Simulation summary

At the DFT (PBEsol) level, Pb substituting for Rh in delafossite CuRhO2 (R-3m) (1 in 7) (remark: doubtful) shows a net spin moment of the cell of 0.397 μB and a largest spin moment on one atom of 0.029 μB.
According to rev-vdW-DF2, an isolated sheet of MgCl2 (Pmma) (2 layers thick) has a hole mass (harmonic mean over directions) of 1.101 m_e.
According to DFT (r2SCAN), a Cl-on-S substitution (Cl_S) (site 7 of 7) in Mo2Ta2S7Se (P3m1) (sublattice concentration 1/21) (remark: doubtful) has a density of states within about 0.4 eV of the Fermi level of 0.290 states/eV per atom.
At the PBE+D3(BJ) level, β-AlGaO3 (C2/m) (remark: doubtful: it includes the strain energy of another functional's geometry) shows an energy of mixing from Ga2O3 and Al2O3 in the C2/m structure of 4.616 meV/atom.
At the DFT (PBEsol) level, Ba substituting for Rb in Rb2MnS2 (Ibam) (25% Ba) shows a net spin moment of the cell of 9 μB and a largest spin moment on one atom of 3.899 μB.
At the r2SCAN+D3(BJ) level, the rock salt BaSe (001) surface (16.7 Å thick film) shows a surface energy of 0.4 J/m².
According to revTPSS, the ordered SnSe0.5Te0.5 (11-20) surface (R-3m) (4.3 Å thick film) has an electron affinity of 3.7 eV.
When MoO3 (Pnma) is measured, the electron affinity is 6.4 eV. At the HSE06@PBE level, an isolated sheet of MoO3-II (P21/m) (1 monolayer) shows an electron affinity of 6.3 eV.
According to DFT (r2SCAN), ordered Si0.5Ge0.25Sn0.25 (Cm) has a mean distance from Ge to its 4 nearest neighbours of 2.483 Å.
At the PBE+D3(BJ) level, an isolated sheet of ordered W0.5Mo0.5Te2 (Pmn21) (1 monolayer) shows a cleavage energy of 0.6 J/m².
At the DFT (PBE) level, the ordered W0.5Mo0.5 (001) surface (Imma) (13.5 Å thick film) shows a work function of 4.7 eV.
According to DFT (PBEsol), Au substituting for Ag in B11 TiAg (P4/nmm) (1 in 16) has a lattice constant a of 2.879 Å, a lattice constant c of 8.004 Å, a mean distance from the doped site to its 12 nearest neighbours of 2.881 Å and a change in volume per atom of -0.025 %.
Experimentally, the (10-10) surface of GaN (P63mc) has an electron affinity of 4.06 eV ((10-10) face, scanning tunnelling spectroscopy in vacuum). At the DFT (PBEsol) level, the α-GaN (10-10) surface (8.3 Å thick film) shows an electron affinity of 4.1 eV.
At the DFT (PBE) level, Zr3ScN4 (Pm-3m) shows a density of states within about 0.4 eV of the Fermi level of 0.304 states/eV per atom and an energy of mixing from ScN and ZrN in the Fm-3m structure of -21.88 meV/atom.
At the DFT (LDA) level, BaGe3 (P63/mmc) shows a density of states within about 0.4 eV of the Fermi level of 0.317 states/eV per atom.
At the DFT (PBEsol) level, the B20 MnSi (001) surface (P213) (8.9 Å thick film) shows a density of states within about 0.2 eV of the Fermi level of 0.567 states/eV per atom, a spin polarisation near the Fermi level of -38.51 % and a largest spin moment on one atom of 2.553 μB.